r²SCAN+D4 gives AlAsO4 (I41/amd, tetragonal) a theoretical minimum direct band gap of 3.733 eV. DFT-PBEsol gives PbSiO4 (Cmmm) (remark: without LO-TO splitting) a highest-frequency Γ mode without LO–TO splitting of 754 cm^-1. DFT-PBEsol gives PtSrO3 (P6322, hexagonal) (remark: doubtful) an effective mass of electrons of 1.58 mₑ. DFT-PBEsol predicts that TlRbSe (R3m, rhombohedral) has an atomic volume of 36.0 Å3/atom. DFT-HSE06 gives CaGeP2 (I-42d, tetragonal) an E_form of -0.58 eV atom⁻¹. DFT-PBEsol predicts that Rb2BaCd2O4 (C2/m) has an E_form of -1.47 eV atom⁻¹. DFT-PBEsol predicts that BiInO3 (R3c) has an atomic volume of 14.3 Å3/atom. As measured, BiInO3 (Pna21) has a volume of 13.99 Å³/atom (diffraction). DFT (LDA) gives Ga5InAs6 (P31m, trigonal) (remark: doubtful: it includes the strain energy of another functional's geometry) an E_form of -0.29 eV atom⁻¹.